- C10H4N4S4 [P21/c], at 4 GPa: r²SCAN+rVV10 volume 10.8 Å³/atom [measured: C10H4N4S4 (P21/c) at ambient pressure: volume 13.06 Å³/atom (291 K, diffraction)]
- TaNbO5 (tantalum niobium oxide) [#26]: TPSS (remark: doubtful: it includes the strain energy of another functional's geometry) formation energy -2.57 eV/atom
- CuAlW2O8 (copper aluminum tungsten oxide) [#164]: DFT (PBEsol) electron effective mass 2.27 m_e
- Ga5N4As [#160]: PET-MAD-S 1.6 (machine-learned potential) bulk modulus 146 GPa